DFT results

Compound, Symmetry, System, lab value, Theory, Remark, Result
Cd₂OS, P3m1, 1.5 GPa, -, LDA, -, calculated energy gap 0.00 eV
InGaS₃, P2₁/m, -, -, MVS, -, electron effective mass 0.49 m_0
V₃Cr, Fm3̄m, at the lattice parameters of V₃Mo, -, PBEsol, doubtful, density of states within about 0.2 eV of the Fermi energy 1.568 states/eV per atom; avg. Fermi velocity vF 3.647 10⁵ m/s; largest on-site spin moment 0.000 Bohr magnetons
Lu₄Pd₃PtP₄, Fmm2, -, -, r2SCAN, -, ρ 10.26 g/cc; mean nearest-neighbour (NN) spacing 2.570 Å; lattice constant a 7.514 Å; unit cell dimension b 8.158 Å; lattice parameter c 14.13 Å; avg. distance from Pt to its 3 NNs 2.360 Å
MgNi₂Si₂, I4/mmm, -, -, PET-OMat-S (machine-learned potential), -, formation energy from the elements -0.40 eV atom⁻¹
LiAg₄F₅, I4/m, -, -, r2SCAN, -, lowest zone-centre optic mode frequency (negative when imaginary) -130.4 cm^-1
ordered Mg₀.₂Cd₀.₄Zn₀.₄O, R3m, -, -, r2SCAN, -, electron effective mass 0.17 m_0
GeI₂, P3m1, -, GeI2 (P-6m2): volume = 32.94 Å³/atom (diffraction), r2SCAN+rVV10, -, average volume per atom 35.5 Å³ per atom
ordered In₀.₂Ga₀.₆Al₀.₂P, R3m, at the lattice parameters of InGa₃AlAs₅, -, HSE06, without LO-TO splitting, maximum zone-center phonon frequency (no LO-TO splitting) 406 cm^-1
Sr2InO3Cl, P4/nmm, -, -, r2SCAN, -, lowest zone-centre optic mode frequency (negative when imaginary) -55.24 cm^-1; mean high-frequency relative permittivity 3.563; polarization-averaged long-wavelength refractive index 1.888; Δn (ne − no) -0.007
In4NP2Sb, P3m1, -, -, r2SCAN+SOC, -, calculated energy gap 0.00 eV
h-BN, -, starting from the P63/mmc structure, formation enthalpy = -254 kJ/mol (hexagonal (graphite-like)), rev-vdW-DF2, -, formation energy from the elements -1.35 eV atom⁻¹
AlInSSe₂, Cc, -, -, PET-OMat-S (machine-learned potential), -, average volume per atom 27.5 Å³ per atom
ordered ZnGa₀.₅Al₀.₅, C2/m, 12 GPa, -, PBEsol, without LO-TO splitting, maximum zone-center phonon frequency (no LO-TO splitting) 320 cm^-1
TaVMoIr, F4̄3m, -, -, r2SCAN, -, electrical resistivity at 300 K 49.9 uOhm cm
Ti₅MoCo₄, P4/mmm, -0.75% (110) biaxial strain, -, EAM (force field), -, E_strained − E_unstrained 1.310 meV/atom; mean in-plane stress σ∥ (positive = tensile) -1.933 GPa